Calculated properties

| crystal | space group | case | theory | remark | result | observed |
|---|---|---|---|---|---|---|
| tetragonal SrHfO3 | I4/mcm | +4.5% biaxial strain in the (100) plane | PET-OMat-S (machine-learned potential) | - | V/N 14.7 Å³/atom | - |
| Pb3SSeTe3Zn2 | #8 | - | PBEsol | doubtful | orientationally averaged electronic relative permittivity ε_r,∞ 13.18; orientationally averaged refractive index in the long-wavelength limit 3.630 | - |
| cubic CABB | - | +0.5% equibiaxial strain in (001) | PBEsol | without LO-TO splitting | maximum zone-center phonon frequency (no LO-TO splitting) 173 cm^-1 | unstrained Cs2AgBiBr6 (Fm-3m): highest zone-centre phonon = 177.3 cm⁻¹ (single crystal, multi-wavelength Raman spectroscopy) |
| ScZr | #51 | 1/1 SL | HSE06 | - | calculated bandgap 0.00 eV | - |
| HgMg3Se3Te | #156 | +2.4% equibiaxial strain in (11-20) | B3LYP+SOC | - | calculated min. direct gap 1.026 eV; E_strained − E_unstrained 7.318 meV atom⁻¹; direction-averaged in-plane stress σ_ip (positive for tension) 1.653 GPa | - |
| MgTi2 | #139 | - | r2SCAN | - | minimum optical phonon frequency ω_min at the Γ point (imaginary modes negative) 153.4 cm^-1 | - |
| FeAu2Rh | I-4m2 | at 4 GPa | SevenNet-l3i5 (machine-learned potential) | without LO-TO splitting | maximum zone-center phonon frequency (no LO-TO splitting) 172 cm^-1 | - |
| InLiMgO3 | #44 | - | LDA | - | V/N 10.1 Å³/atom | - |